Computed values

At the PBEsol level, Hg2ZnTe3 in C2 (remark: without LO-TO splitting) shows a highest zone-center phonon of 198 cm⁻¹. According to MACE-MPA-0 (machine-learned potential), NbSiO4 in I41md (remark: without LO-TO splitting) has a highest zone-center phonon of 779 cm⁻¹. At the SevenNet-l3i5 (machine-learned potential) level, B2 CoFe (remark: without LO-TO splitting) shows a highest zone-center phonon of 175 cm⁻¹. At the rigid-ion Morse (force field) level, ZrTiO4 in Cmmm (+1.5% shear strain between [100] and [010]) (remark: without LO-TO splitting) shows a highest zone-center phonon of 910 cm⁻¹. As measured, unstrained ZrTiO4 (alloy, Pbcn) has a highest zone-centre phonon of 799 cm⁻¹ (Raman spectroscopy). According to PET-OMat-S+D3(BJ) (machine-learned potential), MgMnTe2 in Pmn21 (remark: not the ground state; without LO-TO splitting) has a highest zone-center phonon of 260 cm⁻¹. According to PBEsol, CaF2-type CoSi₂ (-3% (001) biaxial strain, out-of-plane dimension fixed) (remark: without LO-TO splitting) has a highest zone-center phonon of 395 cm⁻¹. At the PBE level, cubic perovskite BaMoO₃ in Pm3̄m (at 15 gigapascals) (remark: without LO-TO splitting) shows a highest zone-center phonon of 624 cm⁻¹. According to PBE+D3(BJ), cinnabar (HgS) in P3₂21 (biaxially strained by -2% in the (0001) plane) (remark: without LO-TO splitting) has a highest zone-center phonon of 319 cm⁻¹. Experiment gives unstrained HgS (P3121) a highest zone-centre phonon of 342 cm⁻¹ (Raman and infrared spectroscopy). At the PET-MAD-S 1.6 (machine-learned potential) level, InGa₂P₂As in P3m1 (at 2 gigapascals) (remark: without LO-TO splitting) shows a highest zone-center phonon of 367 cm⁻¹. According to GFN1-xTB (tight binding), MoSSe in P3̄m1 (biaxially strained by -4.5% in the (0001) plane) (remark: doubtful: it relaxed to a cell whose proportions differ from the given one's by over 8%; without LO-TO splitting) has a highest zone-center phonon of 387 cm⁻¹. When MoSSe (Janus 2H-type monolayer, P3m1) is measured, the highest zone-centre phonon is 441 cm⁻¹ (monolayer, 298 K, Raman). At the PET-MAD-S 1.6 (machine-learned potential) level, CdTiPAs in R3m (biaxially strained by -1% in the (0001) plane) (remark: without LO-TO splitting) shows a highest zone-center phonon of 425 cm⁻¹. At the PET-OMat-S (machine-learned potential) level, NiAs₂ in C2/c (remark: without LO-TO splitting) shows a highest zone-center phonon of 299 cm⁻¹. At the PBEsol level, rock-salt LaP in Fm-3m (remark: without LO-TO splitting) shows a highest zone-center phonon of 169 cm⁻¹. According to LDA, MoZrN₂ in P6̄m2 (remark: without LO-TO splitting) has a highest zone-center phonon of 566 cm⁻¹. According to PBE, ordered KBr₀.₅I₀.₅ in P4/mmm (remark: without LO-TO splitting) has a highest zone-center phonon of 132 cm⁻¹. According to MACE-MPA-0+D3(BJ) (machine-learned potential), chalcopyrite CuInSe₂ (uniaxial strain ∥ [001]: -1%) (remark: without LO-TO splitting) has a highest zone-center phonon of 215 cm⁻¹. Experimentally, unstrained CuInSe2 (I-42d) has a highest zone-centre phonon of 212 cm⁻¹ (unpolarised far-infrared reflectivity). According to PBEsol, Cu₂GaScO₄ in P3̄m1 (in the Cu₂GaAlO₄ lattice) (remark: without LO-TO splitting) has a highest zone-center phonon of 836 cm⁻¹. According to LDA, CaMnZn in P4/nmm (remark: without LO-TO splitting) has a highest zone-center phonon of 222 cm⁻¹. According to PBE, TaP in I4₁md (+1.12% [100]/[001] shear strain) (remark: without LO-TO splitting) has a highest zone-center phonon of 404 cm⁻¹. As measured, unstrained TaP (non-centrosymmetric body-centred tetragonal (NbAs type), I41md) has a highest zone-centre phonon of 410.9 cm⁻¹ (single crystal, 300 K, polarized micro-Raman). At the PET-OMat-S (machine-learned potential) level, Ti2NiSn in Ama2 (remark: without LO-TO splitting) shows a highest zone-center phonon of 290 cm⁻¹. According to PET-OMat-S (machine-learned potential), ordered In₀.₆Ga₀.₄N in Cm (remark: without LO-TO splitting) has a highest zone-center phonon of 609 cm⁻¹. At the PET-MAD-S 1.6+D3(BJ) (machine-learned potential) level, t-Te (remark: without LO-TO splitting) shows a highest zone-center phonon of 136 cm⁻¹. In the lab, it shows a highest zone-centre phonon of 140 cm⁻¹ (trigonal, 300 K, Raman scattering). At the MACE-MPA-0+D3(BJ) (machine-learned potential) level, Li₂TaAsO₆ in R3̄ (remark: without LO-TO splitting) shows a highest zone-center phonon of 846 cm⁻¹. At the GFN1-xTB (tight binding) level, ordered MoS₀.₂₅Se₁.₅Te₀.₂₅ in Pm (remark: doubtful: it relaxed to a cell whose proportions differ from the given one's by over 8%; without LO-TO splitting) shows a highest zone-center phonon of 341 cm⁻¹.